DFT results

## NbV3O8 in Cm, no spin
GGA-PBE results
remark: doubtful: it includes the strain energy of another functional's geometry
energy relative to the ferromagnetically initialized configuration: 86.19 meV per V atom

## MnCoPdNi in Pmm2, no. 25
GGA-PBEsol results
N(E) within ~0.2 eV of E_F: 0.863 states/eV per atom
average electron speed at the Fermi level: 2.656 10⁵ m/s
spin polarisation in the vicinity of the Fermi level: -40.71 %
largest local magnetic moment (spin contribution): 3.349 Bohr magnetons

## Na2PtO2 in Immm, no. 71, +2.4% biaxial strain in the (001) plane, other dimensions held
GGA-PBE results
lowest zone-centre optic mode frequency (negative when imaginary): 115.3 cm⁻¹

## RuCo2NiSi8 in Pmmm, no. 47, -0.75% biaxial strain in the (001) plane
PET-OMat-S (machine-learned potential) results
volume per atom: 13.5 Å³ per atom

## SrCa3Zn2As4 in Amm2, no. 38
GGA-PBEsol results
E_f: -0.79 eV/atom

## Hf2ZrTiO8 in P-4m2
DFT-LDA results
unit-cell edge length a: 3.905 Å
lattice parameter c: 10.24 Å
theoretical density: 6.639 g/cm³
avg. NN distance r_NN: 1.997 Å
smallest first-neighbour distance of zirconium: 2.032 Å

## ferroelectric orthorhombic hafnium oxide, +1.2% biaxial strain in the (001) plane
SevenNet-l3i5 (machine-learned potential) results
volume per atom: 11.5 Å³ per atom
expt.: unstrained HfO2 (P21/c): volume = 11.53 Å³/atom (diffraction)

## NaBaZrBiO6 in P4/nmm, -1.5% uniaxial strain along [110], other dimensions held
r²SCAN results
CBM effective mass: 0.38 m_0

## dolomite (CaMgC2O6), -3.6% biaxial strain in the (0001) plane, other dimensions held
HSE06@PBE results
theoretical E_g (direct): 7.711 eV

## CoCu3 in Pmmm, no. 47
GGA-PBE results
volume per atom: 11.7 Å³ per atom

## rock-salt ZrC in Fm-3m
GGA-PBE results
C44: 155.0 GPa
Poisson's ratio from the Hill-averaged bulk and shear moduli: 0.204
v_L (polycrystal): 8.222 km s⁻¹
transverse sound velocity v_t of the polycrystalline aggregate: 5.016 km s⁻¹
Debye temperature from elastic constants: 701.6 K
expt.: C44 = 160 GPa (rock salt (B1)), Poisson's ratio = 0.2, longitudinal speed of sound = 8.24 km/s (298 K), Debye temperature = 649 K (calorimetric, per gram-atom of alloy, low-temperature heat capacity)

## SbB7P8 in Pmm2, no. 25
r²SCAN+D3(BJ) results
volume per atom: 16.9 Å³ per atom

## Pb3ZrTi2O9 in Pmm2, no. 25, -0.5% biaxial strain in the (001) plane
DFT-LDA results
theoretical E_gap: 2.02 eV

## Ba3Ta2VO9 in P-3m1, no. 164
PBE+U results
E_f: -3.34 eV/atom

## Sr2CrZn4Ge in Cmcm, no. 63
GGA-PBE results
E_f: -0.14 eV/atom

## VSeClBr in Imm2, no. 44
PBE+D3(BJ) results
net magnetic moment μ: 0.27 μ_B/atom